In experiments on BN (F-43m), the highest zone-centre phonon is 1056 cm⁻¹ (zinc blende (cubic), Raman scattering). c-boron nitride was studied in DFT (PBEsol) (remark: without LO-TO splitting), where its top zone-centre optical mode equals 1049 cm-1.
ordered Cd$_{0.5}$Hg$_{0.5}$Se$_{0.5}$Te$_{0.5}$ in P3m1, no. 156 was studied in DFT-LDA, where its calculated band gap equals 0.00 eV.
Within PET-OMAD-S (machine-learned potential), rock-salt ScAs in Fm-3m (at 15 GPa) is found to have a Voigt–Reuss–Hill shear modulus of 65.31 GPa, a Young's modulus (Voigt–Reuss–Hill average) of 171.0 GPa, an elastic modulus C$_{11}$ of 359.9 GPa, an elastic modulus C$_{12}$ of 43.68 GPa, an elastic modulus C$_{44}$ of 32.62 GPa and a Poisson's ratio (Hill) of 0.309.
ordered Mg$_{0.5}$Zn$_{0.5}$O in R$\bar{3}$m, no. 166 (-1.6% uniaxial strain along [1-100]) was studied in rigid-ion Morse (force field) (remark: without LO-TO splitting), where its top zone-centre optical mode equals 712 cm-1.
antifluorite lithium telluride (-1.2% uniaxial strain along [111]) was studied in vdW-DF, where its harmonic average of the effective mass of holes over crystal directions equals 0.531 m_e, its strain energy E$_{s}$ equals 0.452 meV atom⁻¹ and its longitudinal stress in uniaxial tension (+) or compression (−) equals -0.530 GPa.
intermetallic LiPt in P$\bar{6}$m2, no. 187 was studied in DFT (PBE) (remark: without LO-TO splitting), where its top zone-centre optical mode equals 419 cm-1.
Within DFT (PBE), tungsten tantalum carbide (WTaC) in R3m, no. 160 is found to have a mean atomic volume of 13.3 Å3/atom.
Experiment gives unstrained Ag (Fm-3m) a volume of 17.06 Å³/atom (diffraction). silver in Fm$\bar{3}$m, no. 225 (-0.75% biaxial strain in the (001) plane) was studied in DFT-LDA, where its mean atomic volume equals 16.2 Å3/atom.
Within MACE-MPA-0 (machine-learned potential), WMoCSi in P3m1, no. 156 is found to have an elastic modulus C$_{44}$ of 88.06 GPa, a Poisson's ratio (Hill) of 0.335, a polycrystalline longitudinal sound velocity of 5.709 km s⁻¹, a polycrystalline transverse sound velocity of 2.843 km s⁻¹ and an elastic-constant Debye temperature T$_{D}$ of 409.5 K.
ZrVC2 in P4/mmm was studied in DFT (PBEsol), where its mean atomic volume equals 10.8 Å3/atom.
ordered Sc$_{0.5}$Al$_{0.5}$N in P4/mmm, no. 123 was studied in DFT (PBEsol), where its mean atomic volume equals 9.9 Å3/atom.
Within PET-OMAD-S (machine-learned potential), Be4Se3S in P-43m is found to have a compression modulus of 79 GPa.